Computed values

DFT (PBEsol) run on vanadium monoboride (VB) (I4_1/amd) finished: cell volume per atom = 8.8 A^3/atom [measured: VB (Cmcm): volume = 9.43 Å³/atom (diffraction)]
PET-MAD-S 1.6 (machine-learned potential) run on Ti4C2SbP (P-6m2) finished: cell volume per atom = 13.7 A^3/atom
hybrid DFT (HSE06) run on Y4Ag4TeSe7 (P3m1) finished: cell volume per atom = 24.8 A^3/atom
DFT (PBEsol) run on MoW6Ta5 (Immm) finished: cell volume per atom = 16.3 A^3/atom
hybrid DFT (HSE06) run on Sn4PtIrCaSr (Amm2) finished: cell volume per atom = 23.5 A^3/atom
DFT (r2SCAN) run on AgScSrSSe2 (Cmcm) finished: cell volume per atom = 23.1 A^3/atom
r2SCAN+D3(BJ)-ATM run on arsenious oxide (As2O3) (P2_1) finished: cell volume per atom = 16.2 A^3/atom [measured: As2O3 (P21/c): volume = 16.56 Å³/atom (diffraction)]
hybrid DFT (HSE06) run on Sc4Y4As4BiSb3 (R3m) finished: cell volume per atom = 25.0 A^3/atom
SOGGA run on Ga2AlRu12 (I4/m) finished: cell volume per atom = 13.4 A^3/atom
PET-MAD-S 1.6 (machine-learned potential) run on Al6Rh6Si2Ge (R-3) finished: cell volume per atom = 14.9 A^3/atom
DFT (r2SCAN) run on GaTa4Te3SeS4 (R3m) finished: cell volume per atom = 23.9 A^3/atom
r2SCAN+SOC run on ZnPd5 (C2/m) finished: cell volume per atom = 14.7 A^3/atom
MS-B86bl run on FeOsP2 (Pmc2_1) finished: cell volume per atom = 12.3 A^3/atom
DFT (r2SCAN) run on Zr2ScN3 (P-3m1) finished: cell volume per atom = 11.8 A^3/atom
DFT (PBEsol) run on CoZr3Ge2 (Pnma) finished: cell volume per atom = 17.8 A^3/atom
HSE12 run on AgCuZn2 (Imma) finished: cell volume per atom = 14.7 A^3/atom
MACE-MPA-0 (machine-learned potential) run on Hf2Nb2Ta3TiC8 (P1) finished: cell volume per atom = 11.4 A^3/atom
PET-OMAD-S (machine-learned potential) run on Mo9NbTa2 (Immm) finished: cell volume per atom = 15.8 A^3/atom
HSE06+D3 run on BaSeS (P2_1/m) finished: cell volume per atom = 30.5 A^3/atom
DFT (PBEsol) run on L12 Pd3V finished: cell volume per atom = 14.1 A^3/atom [measured: Pd3V (I4/mmm): volume = 14.34 Å³/atom (diffraction)]
SevenNet-l3i5 (machine-learned potential) run on Au3V (P4/nmm) (remark: doubtful: it relaxed to a cell whose proportions differ from the given one's by over 8%) finished: cell volume per atom = 16.9 A^3/atom
DFT (PBEsol) run on GaHf3N (Cmcm) finished: cell volume per atom = 16.0 A^3/atom
hybrid DFT (HSE06) run on KFr2Cl3 (P-3m1) finished: cell volume per atom = 41.1 A^3/atom
DFT (PBEsol) run on Pb3MgS3Se (Cm) finished: cell volume per atom = 24.4 A^3/atom
DFT (r2SCAN) run on MnMgRbCl6 (C2) finished: cell volume per atom = 28.8 A^3/atom
DFT (r2SCAN) run on Bi2Au2AgK2Fr (C2/m) finished: cell volume per atom = 34.0 A^3/atom
PET-OMat-S (machine-learned potential) run on VMo (Pmmn) finished: cell volume per atom = 14.6 A^3/atom
MS1 run on Ba3AsPO2Se6 (P3m1) finished: cell volume per atom = 29.5 A^3/atom
PET-OMAD-S (machine-learned potential) run on Pd4Ag5 (I4/mmm) finished: cell volume per atom = 15.6 A^3/atom
MS1 run on VTa5Si2 (P-4m2) finished: cell volume per atom = 15.8 A^3/atom
DFT (PBEsol) run on Cu6Ca6As3PSb2 (P-6) finished: cell volume per atom = 18.9 A^3/atom
MEAM (force field) run on PdCo3 (I4/mmm) finished: cell volume per atom = 12.3 A^3/atom